Computed values

With DFT-HSE06, we obtain for TlFeB2O6 [R-3] (remark: not the ground state) a largest on-site spin moment of 4.239 μB.
Calculations on VCa2O3 [Immm, #71] (+1.6% [010] uniaxial strain) with BLYP yield a largest on-site spin moment of 2.405 μB.
Calculations on FeSr2O2F2 [I4/mmm, #139] with HSE03 yield a largest on-site spin moment of 3.568 μB.
With BEEF-vdW, we obtain for CuSeO3 (copper selenite) [P-1, #2] (cell parameters taken from AgSeO3) (remark: doubtful: it relaxed to a cell whose proportions differ from the given one's by over 8%) a largest on-site spin moment of 0.539 μB. When unstrained CuSeO3 (monoclinic, P21/c) is measured, the ordered moment is 0.73 μB (for Cu, 1.5 K, neutron diffraction).
Calculations on PtNO2F6 [Cmmm, #65] (external pressure of 1.5 GPa) with PBEsol+SOC yield a largest on-site spin moment of 0.114 μB and a maximum on-site orbital magnetic moment (absolute value) of 0.263 μB.
Calculations on FeNbO4 (iron(III) niobate) [Pnc2, #30] (cell parameters taken from ScNbO4) with DFT-HSE06 yield a largest on-site spin moment of 4.231 μB.
With DFT (LDA), we obtain for MoCs2F5 [P4/mmm, #123] (remark: not the ground state) a largest on-site spin moment of 1.960 μB.
With PBEsol+U, we obtain for Gd2Si2O7 [C2/m] a largest on-site spin moment of 6.847 μB.
Calculations on GaMoO3 [P2_1/m, #11] with SCAN (remark: not the ground state) yield a largest on-site spin moment of 2.574 μB.
Calculations on SmYO2Br2 [Imma] (+1% biaxial strain in the (001) plane) with HSE06+D3(BJ) yield a largest on-site spin moment of 4.906 μB.
Calculations on VCa5O6 [C2/m, #12] (+2% [010] uniaxial strain) with r²SCANh (remark: not the ground state) yield a largest on-site spin moment of 2.451 μB, an E(ε) − E(0) of 3.217 meV/atom and an applied uniaxial stress (σ > 0 for tension) of 3.947 GPa.
With MS2, we obtain for PdNiMnO6 [P312, #149] a largest on-site spin moment of 2.673 μB.
With DFT-HSE06, we obtain for K2VBr3F [Immm] (on the lattice of K2VCl3F) a largest on-site spin moment of 2.381 μB.
Calculations on hexagonal InFeO3 [P63/mmc] (at 3 GPa) with rSCAN (remark: not the ground state) yield a largest on-site spin moment of 4.067 μB.
With v2-sregTM, we obtain for SnCu2GeO6 [Pmm2, #25] (remark: not the ground state) a largest on-site spin moment of 0.665 μB.
With DFT-HSE06, we obtain for wolframite-type nickel molybdate [P2/c, #13] (remark: not the ground state) a largest on-site spin moment of 1.746 μB. Measurements on NiMoO4 (C2/m) find an ordered moment of 1.45 μB (for Ni, 1.5 K, neutron powder diffraction).
With optPBE-vdW, we obtain for VTiBr6 [P-31m, #162] a largest on-site spin moment of 2.214 μB.
Calculations on AgTiF6 [P-1, #2] ((001) plane strained biaxially by +0.5%) with HISS yield a largest on-site spin moment of 0.766 μB, an E(ε) − E(0) of 0.056 meV/atom and an average in-plane stress (σxx + σyy)/2 (tensile > 0) of 0.065 GPa.
Calculations on CsErS2 [R-3m] (-1.2% biaxial strain in the (0001) plane) with DFT-HSE06 yield a largest on-site spin moment of 2.964 μB.
With DFT-r2SCAN, we obtain for CrZnF6 [R-3, #148] a largest on-site spin moment of 1.733 μB.
Calculations on Sr2TiRuO6 [I4/m] with DFT-HSE06 yield a largest on-site spin moment of 1.493 μB.
Calculations on SrReF6 [R-3] with optB88-vdW yield a largest on-site spin moment of 2.490 μB.
With DFT-HSE06, we obtain for NiZrO3 [R-3] (+1.5% biaxial strain in the (10-10) plane) a largest on-site spin moment of 1.760 μB, an E(ε) − E(0) of 3.963 meV/atom and an average in-plane stress (σxx + σyy)/2 (tensile > 0) of 3.692 GPa.
Calculations on VKCl3 [P6_3/mmc, #194] with WC (remark: not the ground state) yield a largest on-site spin moment of 2.415 μB.